Formula & Space group & System & Method & Remark & Result & measured \\
\hline
ZrWC & P3m1 & - & PBEsol & - & near-Fermi-level density of states (DOS, window half-width ≈ 0.4 eV) 0.578 states/eV per atom & - \\
(100) In₂GaP₃ surface & I4̄m2, #119 & d_slab = 4.0 Å & r2SCAN+D3(BJ) & - & VBM depth below vacuum 5.55 eV & - \\
Nb₃CoNi₇ & Cm, #8 & - & MACE-MPA-0 (machine-learned potential) & - & VRH shear modulus G 94.08 GPa; Hill-averaged Young's modulus 246.4 GPa; highest Γ-point phonon frequency of the simulation cell 237.8 cm⁻¹; alloy formation enthalpy from the C2/m parent compounds Nb₃Co₈ and Nb₃Ni₈ -3.810 meV atom⁻¹ & - \\
Fe & - & (001) film, about 10 Å thick, with Mn for the outermost Fe & PBEsol & - & near-Fermi-level density of states (DOS, window half-width ≈ 0.2 eV) 1.059 states/eV per atom; spin polarization P close to the Fermi level 42.76 %; largest on-site spin moment 3.534 μB & - \\
(101̄0) Sc₂Al surface & P6₃/mmc, #194 & d_slab = 8.4 Å & MACE-MPA-0 (machine-learned potential) & - & E_surf 1.40 J/m2 & - \\
(112̄0) Ge₃Si surface & R3m, #160 & H-terminated 11.8 Å slab & PBEsol+D3(BJ)-ATM & - & E_vac − E_CBM 3.48 eV & - \\
alpha-cristobalite SiO2 & P41212 & (001) surface, 10.6 Å film & PBEsol & - & E_surf 2.06 J/m2 & SiO2 (amorphous): mean surface energy 0.259 J/m² (296 K, surface in air, HF solution calorimetry) \\
BaBiO2Cl & Cmcm & (100) surface, 8.7 Å film & r2SCAN & - & E_surf 0.95 J/m2 & - \\
(111) elemental chromium surface & Im3̄m, #229 & d_slab = 5.7 Å & r2SCAN & doubtful & WF 4.06 eV & Cr (Im-3m): work function 4.37 eV (clean surface) \\
PbSn₃O₄ & Amm2, #38 & freestanding sheet, 1-layer & LDA & - & cleavage energy Ecl 0.57 J/m2 & - \\
(112̄0) LiGaAsI surface & R3m, #160 & d_slab = 10.4 Å & HSE06@PBE & - & E_vac − E_CBM 3.78 eV & - \\
NiCuAl3 & P-3m1 & - & SevenNet-l3i5 (machine-learned potential) & - & V/N 14.3 Å^3/atom & - \\
SnSi₅Ge₅C & Pm, #6 & neutral germanium self-interstitial (Geᵢ), 24 atoms/cell & PBE & - & near-Fermi-level density of states (DOS, window half-width ≈ 0.4 eV) 0.122 states/eV per atom & - \\
TiO & - & (11-20) film, about 8 Å thick & PBEsol & - & lattice parameter a 2.796 Å; unit-cell edge length b 4.833 Å; mean nearest-neighbor separation 2.068 Å; thickness between the outermost atoms 6.807 Å & - \\
low-temperature lithium orthoarsenate & - & substitutional nitrogen on the oxygen site (N_O) (site 3 of 3), on 1 of 16 sublattice sites & r2SCAN & - & theoretical largest energy gap near the Fermi level 2.575 eV; theoretical E_LUMO − E_HOMO 1.509 eV & - \\
HfSnS₄ & C2/m, #12 & freestanding sheet, 1-layer & PBE+D3(BJ) & - & E_vac − E_CBM 6.20 eV & - \\
Ti₆AlTlN₂ & Fm3̄m, #225 & - & PBE & - & V/N 14.5 Å^3/atom & - \\
(110) Ba₂InBi surface & Amm2, #38 & d_slab = 3.6 Å & PBE & - & WF 2.49 eV & - \\
WMo₃S₃Se₅ & P3m1, #156 & substitutional phosphorus on the sulfur site (P_S) (site 2 of 3), on 1 of 9 sublattice sites & r2SCAN+D3(BJ) & - & lattice parameter a 3.258 Å; c 25.28 Å; average distance from the dopant site to its 3 nearest neighbors 2.403 Å; volume change per atom -0.526 % & - \\
zinc silicon nitride & P2₁/c, #14 & - & PBE & - & compression modulus 171 GPa & - \\
(110) Ni₂AuBi surface & Fm3̄m, #225 & d_slab = 8.9 Å & PBE & - & WF 4.41 eV & - \\
HfZr₅N₆ & P1̄, #2 & substitutional scandium on the zirconium site (Sc_Zr) (site 2 of 3), on 1 of 10 sublattice sites & r2SCAN & - & near-Fermi-level density of states (DOS, window half-width ≈ 0.4 eV) 0.301 states/eV per atom & - \\
(112̄0) Cd₂HgZn₂S₅ surface & R3m, #160 & d_slab = 4.0 Å & HSE03 & - & E_vac − E_CBM 3.57 eV & - \\
Al₄AsP₃O₁₆ & I4̄, #82 & - & PBEsol & - & electron band mass 0.80 m₀ & - \\
dialuminum trisulfide & R3̄c, #167 & - & WC & - & theoretical band gap 2.40 eV & Al2S3 (P61): band gap 4.1 eV \\
gray tin (elemental tin) & - & - & PET-OMAD-S (machine-learned potential) & - & V/N 34.8 Å^3/atom & volume 34.19 Å³/atom (diffraction) \\
(110) SnGeSb₂ surface & I4̄2d, #122 & d_slab = 8.6 Å & PBEsol & - & mean nearest-neighbor separation 2.834 Å; slab thickness d between the centres of the outermost atoms 5.923 Å; smallest interatomic separation 2.759 Å & - \\
γ-TiAl & P4/mmm & (101) surface, 4.6 Å film & r2SCAN & - & WF 4.39 eV & - \\
CuPt-ordered Ga2PAs & R3m & - & PBE & - & lattice parameter a 3.977 Å; c 19.76 Å; D_calc 4.516 g/cm^3; mean nearest-neighbor separation 2.407 Å; smallest interatomic separation 2.358 Å & - \\
Cu₃Ni₃SeS₅ & P3m1, #156 & - & PBEsol & - & near-Fermi-level density of states (DOS, window half-width ≈ 0.4 eV) 0.536 states/eV per atom; alloy formation enthalpy from the P3m1 parent compounds CuNiS₂ and CuNiSe₂ 14.83 meV atom⁻¹ & - \\
(110) TiPdSi₂ surface & Pmc2₁, #26 & d_slab = 8.8 Å & PBEsol & - & E_surf 1.23 J/m2 & - \\
In₂TeSe & Pmn2₁, #31 & freestanding sheet, 1-layer & rev-vdW-DF2 & - & ΔEf -0.33 eV/atom & - \\